Within WC, a 2D sheet of BiSb5Se9 (+0.8% in-plane uniaxial strain perpendicular to the shortest lattice vector) is found to have a calculated band gap of 0.5 eV.
ordered Sc0.5Al0.5N (P-6m2) (strained +4.5% in shear between [1-100] and [0001]) was studied in GW (G₀W₀@PBE), where its calculated band gap equals 2.7 eV.
Within HSEsol, GaAlN2 (P3m1) (on the lattice of InAlN2) is found to have a calculated band gap of 2.6 eV.
Within HSEsol, perovskite H3KMg (+0.75% (001) biaxial strain) is found to have a calculated band gap of 3.4 eV.
Within LDA, PtPdTe2Se2 (Pm) (at 1 GPa) is found to have a calculated band gap of 0.0 eV.
ordered Cd0.5Zn0.5O (P3m1) (-3% uniaxial strain parallel to [0001]) was studied in LDA, where its calculated band gap equals 0.0 eV.
ordered Sn0.25Si0.75O2 (R3m) (under 7.5 GPa pressure) was studied in HSE06@PBE, where its calculated band gap equals 5.3 eV.
Within HSE06@PBE, ordered In0.5Ga1.5O3 (Cm) (-3% uniaxial deformation along [100], cell otherwise fixed) is found to have a calculated band gap of 3.5 eV. In the lab, In0.5Ga1.5O3 (alloy) shows a band gap of 4.55 eV (film).
Within GGA-PBEsol, O10Ta3V (Amm2) is found to have a calculated band gap of 2.0 eV.
Within GGA-PBEsol, GeO5SrTi (P21/c) (+2.4% (001) biaxial strain) is found to have a calculated band gap of 2.8 eV.
GeO7SnY2 (Cm) was studied in optB88-vdW, where its calculated band gap equals 3.3 eV.
Within r2SCAN+rVV10, Sb2Se2Te (R-3m) (+2% (0001) biaxial strain, out-of-plane dimension fixed) is found to have a calculated band gap of 0.3 eV.
rutile HfO2 was studied in PBE0@PBE, where its calculated band gap equals 6.6 eV. In the lab, HfO2 (phase not stated) shows a band gap of 5.5 eV (bulk).
Within GGA-PBEsol, InGaTe2 (P-6m2) (remark: doubtful: the gap is so narrow that the bands may be crossed or inverted) is found to have a calculated band gap of 0.1 eV.
Within r²SCAN, wurtzite CuCl (P63mc) (-3% biaxial strain in the (0001) plane) is found to have a calculated band gap of 1.2 eV. Experiment gives unstrained CuCl (F-43m) a band gap of 3.4 eV (0 K).
ordered Mg0.25Zn0.75Se (P3m1) was studied in HSE, where its calculated band gap equals 2.7 eV.
Cu2Na2O6W (C2/m) was studied in HSE, where its calculated band gap equals 3.6 eV.
Within GGA-PBEsol, F3PY2 (Cmmm) (under 6 GPa pressure) is found to have a calculated band gap of 0.7 eV.
Within HSE06@PBE, ZrS2 (P-3m1) (-2.25% biaxial strain in the (0001) plane) is found to have a calculated band gap of 1.4 eV. As measured, unstrained ZrS2 (1T, P-3m1) has a band gap of 1.7 eV.
Within PW91, O4SiTi (Cmmm) (cell parameters taken from SnSiO4) is found to have a calculated band gap of 1.0 eV.
Within HSE06@PBE, w-BN (P63mc) is found to have a calculated band gap of 6.6 eV. When BN (phase not stated) is measured, the band gap is 6.4 eV (300 K, indirect).
Within GGA-PBEsol, Ba2ZrTiO6 (P4mm) (remark: doubtful: the cell may not be fully relaxed) is found to have a calculated band gap of 1.9 eV. Experimentally, Ba2ZrTiO6 (alloy, Pm-3m) has a band gap of 3.3 eV (diffuse reflectance).
Within rev-vdW-DF2, CdIn2Se4 (P-42m) (-0.5% (001) biaxial strain) is found to have a calculated band gap of 0.8 eV. In the lab, unstrained CdIn2Se4 (α, P-42m) shows a band gap of 1.55 eV (indirect, photoconductivity).
La2Y2Lu2O9 (P3m1) (+1.2% uniaxial strain along [0001]) was studied in WC, where its calculated band gap equals 3.5 eV.
Within HSE, BaCd2P2 (P-3m1) is found to have a calculated band gap of 1.5 eV. Measurements on it find a band gap of 1.46 eV (powder, photoluminescence).
Within GGA-PBE, a 2D sheet of Te2W is found to have a calculated band gap of 1.2 eV.
BInNSb (P3m1) (-1.2% (0001) biaxial strain) was studied in LDA, where its calculated band gap equals 0.0 eV.
β-AlLi (Fd-3m) (under 5 GPa pressure) was studied in rSCAN, where its calculated band gap equals 0.0 eV. Experiment gives AlLi (NaTl type, Fd-3m) at ambient pressure a band gap of 0 eV (metallic, no gap).
Within PBE0@PBE, AlGaO3 (Cm) is found to have a calculated band gap of 5.5 eV. In the lab, AlGaO3 (alloy, R-3c) shows a band gap of 6.45 eV (film, XPS energy-loss onset).
Within HSE, MgNbO6Ta (P-421m) is found to have a calculated band gap of 3.9 eV.
Within HSE03, GaIn2N6Sc2Y (C2) (under 2 GPa pressure) is found to have a calculated band gap of 2.6 eV.
AlCu2GaO4 (P-3m1) (-1% (0001) biaxial strain) was studied in PW91, where its calculated band gap equals 1.2 eV. Experimentally, unstrained CuAl0.5Ga0.5O2 (alloy, R-3m) has a band gap of 2.84 eV (optical absorption).